Crystal & Space group & System & experimental value & Method & Remark & Result \\
\hline
Sc2Sb2Te3 & R-3m & - & - & DFT-LDA & - & electronic DOS in a window of about ±0.2 eV centered on the Fermi energy 1.003 states/eV per atom \\
NbN & I41md & +2% biaxial strain in the (100) plane & - & PET-OMat-S (machine-learned potential) & - & energy relative to the unstrained structure 17.77 meV per atom; mean in-plane stress σ_∥ (positive = tensile) 12.43 GPa \\
FePtNi6 & Pmm2 & - & - & GGA-PBEsol & - & E_f 0.0 eV atom⁻¹ \\
MgLaScO4 & I4mm & at 2 GPa & - & GW (G0W0 from PBE) & - & calculated lowest direct bandgap 4.574 eV \\
BC8 silicon & - & - & volume 18.26 Å³/atom (diffraction) & GGA-PBEsol & - & volume 18 Å³ per atom \\
SrFeCO2 & P4/mmm & +1.5% uniaxial deformation along [001] & - & CHGNet 0.3.0 (machine-learned potential) & - & energy relative to the unstrained structure 1.810 meV per atom; axial stress under uniaxial loading (tensile positive) 2.892 GPa \\
Ga2ZnO4 & R3m & - & Ga2ZnO4 (spinel, Fd-3m): density 6.17 g/cm³ (single crystal) & GGA-PBE & - & density ρ 5.722 g cm⁻³; mean nearest-neighbour distance 1.974 Å; unit-cell parameter a 3.215 Å; lattice constant c 26.14 Å; mean first-shell distance at the Ga site 2.019 Å \\
ordered Mo0.5W0.5SSe & P-6m2 & - & Mo0.5W0.5SSe (alloy, P63/mmc): optical gap 1.74 eV (nanostructure, UV-Vis absorbance) & PBE+D3(BJ) & - & calculated band gap 0.8 eV \\
Hf3GeO8 & P2/m & - & - & GGA-PBE & - & VRH shear modulus G 102.0 GPa; Young's modulus (Voigt–Reuss–Hill average) 262.6 GPa; Voigt-Reuss-Hill Poisson ratio ν_VRH 0.287; longitudinal acoustic velocity (polycrystalline average) 6.367 km/s; shear sound speed (polycrystalline) 3.480 km/s \\
SrAlGeH & P3m1 & - & a = 4.244 Å (powder diffraction) & r2SCAN meta-GGA & - & unit-cell parameter a 4.239 Å; lattice constant c 4.992 Å; density ρ 4.024 g cm⁻³; mean nearest-neighbour distance 2.116 Å \\
MoSSe & - & sheet, +2% biaxial strain in its plane & - & HSE06@PBE & doubtful & ionization potential (IP) 5.6 eV \\
AgTlTe & Pnma & - & - & DFT-LDA & doubtful & directionally averaged hole effective mass (harmonic mean) 0.438 m₀ \\
bismuth tellurochloride & P63mc & +4.5% biaxial strain in (0001), no Poisson relaxation & - & PBE+D3(BJ) & - & softest optical mode frequency at q = 0 (negative if unstable) 16.85 cm^-1 \\
indium phosphide & - & - & Poisson's ratio 0.369 (zincblende, single crystal, 300 K, stress and transverse strain within {111} plane, from measured elastic constants, ultrasonic wave velocities), microindentation hardness 4.1 GPa, longitudinal speed of sound 5.16 km/s, transverse speed of sound 3.1 km/s, Debye temperature 321 K (zincblende, 300 K) & r2SCAN meta-GGA & - & Voigt-Reuss-Hill Poisson ratio ν_VRH 0.280; empirical Vickers hardness estimate 5.260 GPa; longitudinal acoustic velocity (polycrystalline average) 4.921 km/s; shear sound speed (polycrystalline) 2.722 km/s; Debye temperature Θ_D from the average sound velocity 305.8 K \\
D022-TiGa3 & I4/mmm & -2% uniaxial deformation along [110] & - & GGA-PBE & - & electronic DOS in a window of about ±0.2 eV centered on the Fermi energy 0.353 states/eV per atom; mean magnitude of the group velocity on the Fermi surface 5.670 10⁵ m/s; energy relative to the unstrained structure 5.326 meV per atom; axial stress under uniaxial loading (tensile positive) -5.168 GPa \\
Li5PS4Cl2 & Amm2 & -1.5% uniaxial deformation along [010] & - & DFT-LDA & - & calculated band gap 2.5 eV \\
wurtzite gallium arsenide & - & -0.75% uniaxial deformation along [0001] & unstrained GaAs (F-43m): volume 22.59 Å³/atom (diffraction) & GFN1-xTB (tight binding) & - & volume 24 Å³ per atom \\
Hf5CN4 & R-3m & -0.75% uniaxial deformation along [1-100] & - & GGA-PBE & - & avg. transverse strain ε_T 0.201 % \\
GeBiSbTe4 & - & free-standing 2D crystal, biaxial strain ε_∥ = +1% & - & WC & - & energy relative to the unstrained structure 1.339 meV per atom; mean normal membrane stress (tension positive) 1.078 N/m \\
ordered Si0.25Ge0.75O2 & C2 & -0.8% (010) biaxial strain & - & GGA-PBE & - & maximum first-shell bond length around silicon 1.635 Å; perpendicular strain ε_⊥ along the (010) normal 0.363 % \\
Zr3Ge3N8 & Imm2 & - & - & r²SCAN+D3(BJ)-ATM & without LO-TO splitting & highest Γ-point phonon frequency 882 cm^-1 \\
ordered In0.25Ga0.25Al0.5N & P-42m & - & - & HSE06@PBE & - & calculated lowest direct bandgap 2.922 eV \\
ordered Hf0.5Zr0.5O2 & I41/a & - & - & GGA-PBEsol & - & volume 11 Å³ per atom \\
BaMnSb2 & I4/mmm & +1.5% uniaxial strain along [110], other dimensions held & - & AM05 & - & calculated band gap 0.0 eV \\
MgZn2S3 & P3m1 & - & - & SevenNet-l3i5 (machine-learned potential) & - & E_f -1.0 eV atom⁻¹ \\
TaMoCo3Ni3 & Pm & -0.75% (001) biaxial strain & - & GGA-PBEsol & - & electronic DOS in a window of about ±0.2 eV centered on the Fermi energy 0.651 states/eV per atom; energy relative to the unstrained structure 2.072 meV per atom; mean in-plane stress σ_∥ (positive = tensile) -4.102 GPa \\
tungsten trisulfide & P4/ncc & - & - & DFT-LDA & doubtful: it includes the strain energy of another functional's geometry & E − E(P6/mmm) -254.7 meV per atom \\
CoNiSi4 & P4/mmm & - & - & GGA-PBEsol & - & unit-cell parameter a 3.775 Å; lattice constant c 5.324 Å; density ρ 5.033 g cm⁻³; mean nearest-neighbour distance 2.301 Å; minimum first-shell coordination distance d_min of Co 2.297 Å; maximum first-shell bond length around cobalt 2.297 Å \\
iron carbonate & R-3c & in the unit cell of CoCO3 & - & GGA-PBEsol & - & magnetic moment per atom 0.8 μB/atom \\
zinc germanium nitride & P-6m2 & external pressure of 1.5 GPa & - & PBE+D3(BJ) & - & mean magnitude of the group velocity on the Fermi surface 3.299 10⁵ m/s \\
Sc4C3 & R-3m & - & - & DFT-LDA & - & softest optical mode frequency at q = 0 (negative if unstable) 99.85 cm^-1 \\
TiSSe & P3m1 & - & - & PBE+D3(BJ) & - & electronic DOS in a window of about ±0.2 eV centered on the Fermi energy 0.251 states/eV per atom; mean magnitude of the group velocity on the Fermi surface 3.654 10⁵ m/s; VRH shear modulus G 30.64 GPa; Young's modulus (Voigt–Reuss–Hill average) 73.88 GPa; c11 125.2 GPa; c12 26.69 GPa \\